Simulation summary

1. ordered InP₀.₅As₀.₅ (space group #122): DFT (PBEsol) average volume per atom 26.6 Å^3/atom
2. ordered Mg₀.₅Zn₀.₅SiO₃ (space group #146): SevenNet-0 (machine-learned potential) average volume per atom 9.2 Å^3/atom
3. C₂Si (space group #156): r²SCAN+rVV10 average volume per atom 8.9 Å^3/atom
4. scheelite-type hafnium orthosilicate: MACE-MPA-0+D3(BJ) (machine-learned potential) average volume per atom 9.8 Å^3/atom; vs measured: HfSiO4 (I41/amd): volume = 10.73 Å³/atom (diffraction)
5. Ba₂MnCoO₆ (space group #164): r2SCAN meta-GGA average volume per atom 13.4 Å^3/atom
6. ordered Ba₀.₅Ca₀.₅ZrO₃ (space group #225): MACE-MPA-0+D3(BJ) (machine-learned potential) average volume per atom 14.7 Å^3/atom
7. Ca₃MgF₈ (space group #221): PET-MAD-S 1.6 (machine-learned potential) average volume per atom 12.6 Å^3/atom
8. CuTe₂Cl (space group #14): PBE+D3(BJ) average volume per atom 26.0 Å^3/atom; vs measured: volume = 27.39 Å³/atom (diffraction)
9. PbSiC₂ (space group #186): DFT (PBE) average volume per atom 14.3 Å^3/atom
10. ordered Ga₀.₅Al₀.₅P (space group #160): DFT (PBEsol) average volume per atom 20.3 Å^3/atom
11. YIn₂N₃ (space group #164): DFT (PBE) average volume per atom 13.6 Å^3/atom
12. rock-salt tin antimonide (space group #225): DFT (PBE) average volume per atom 29.6 Å^3/atom; vs measured: volume = 28.79 Å³/atom (diffraction)
13. Na₂LiTlTe₃ (space group #123): DFT (PBEsol) average volume per atom 32.9 Å^3/atom
14. Li2AuP (space group P63/mmc): r²SCAN+SOC average volume per atom 15.2 Å^3/atom
15. Ca₂Si₃C (space group #155): PET-MAD-S 1.6 (machine-learned potential) average volume per atom 17.7 Å^3/atom
16. ordered Zn₀.₅Cd₀.₅In₂S₄ (space group #216): r2SCAN meta-GGA average volume per atom 22.4 Å^3/atom
17. BiSbSTe2 (space group Cm): DFT (PBEsol) average volume per atom 29.7 Å^3/atom
18. InBP₂ (space group #156): DFT (PBE) average volume per atom 18.3 Å^3/atom
19. ordered Ta₀.₅Nb₀.₅Bi (space group #44): DFT (PBE) average volume per atom 23.2 Å^3/atom
20. indium(I) bromide (space group #63): vdW-DF2 average volume per atom 39.6 Å^3/atom; vs measured: volume = 32.67 Å³/atom (diffraction)
21. CaHfTe₃ (space group #62): DFT (PBEsol) average volume per atom 29.7 Å^3/atom
22. rhombohedral yttrium oxyfluoride: DFT (PBE) average volume per atom 13.5 Å^3/atom; vs measured: volume = 13.10 Å³/atom (diffraction)
23. Ge₅C₃ (space group #215): SCAN average volume per atom 14.5 Å^3/atom
24. ordered Sc₀.₅Al₀.₅N (space group #33): r²SCAN+rVV10 average volume per atom 12.0 Å^3/atom